Calculated properties

Q: What does optB86b-vdW+U give for TiGe3O8 (space group C2/m)?
A: The mh* (harmonic average over directions) is 1.505 mₑ.

Task: estimate the PET-OMat-S (machine-learned potential) result for Al8Y3La (space group I-42d, #122).
Answer: volume 21 Å³/atom

Q: What does HSE06 give for a sheet of BiSbI6 (-1% uniaxial strain along a shortest lattice vector)?
A: The ionisation energy is 6.8 eV.

Q: What does PBE give for Co2LaAs2 (space group I4/mmm, #139)?
A: The ρ_calc is 7.751 g/cm^3, the nearest-neighbor distance averaged over all atoms is 2.521 angstrom, the length of lattice vector a is 4.062 angstrom, the c-axis lattice parameter is 10.56 angstrom and the average of the 4 shortest interatomic distances from the Co site is 2.345 angstrom.
When it is measured, a = 4.044, c = 10.52 Å (298 K, diffraction).